At the r2SCAN meta-GGA level, Li8WO6 (space group R-3) (-1.5% biaxial strain in the (0001) plane) (remark: doubtful) shows a density of states within about 0.4 eV of the Fermi level of 0.427 states/eV per atom. According to DFT (PBE), RbNaTa2O6 (space group P4/mmm) has a bulk modulus of 189 GPa. At the PET-OMat-S (machine-learned potential) level, SbAl2PAs2 (space group Cm) shows a volume of 25.9 Å³/atom. According to PBEsol+D3(BJ), Ca2SrP2O8 (space group R-3m) (+3.6% uniaxial strain along [0001]) has a theoretical band gap of 5.29 eV. At the DFT (PBEsol) level, SnSi2 (space group Cm) (on the lattice of GeSi2) (remark: doubtful) shows a density of states within about 0.4 eV of the Fermi level of 0.099 states/eV per atom. According to PET-OMat-S (machine-learned potential), hexagonal InGaO3 (at 3 GPa) has a volume of 11.8 Å³/atom. Experimentally, InGaO3 (P63/mmc) at ambient pressure has a volume of 11.42 Å³/atom (diffraction). At the DFT (PBEsol) level, an isolated sheet of GeGa2Te4 shows a density of states within about 0.2 eV of the Fermi level of 0.286 states/eV per atom. At the DFT (PBE) level, MoSb2 (space group Pnnm) shows a density of 7.847 g/cm³, a mean distance to the nearest neighbour of 2.716 Å, a lattice constant a of 6.323 Å, a lattice constant b of 6.999 Å, a lattice constant c of 3.247 Å and a mean distance from the Mo site to its 6 nearest neighbours of 2.738 Å.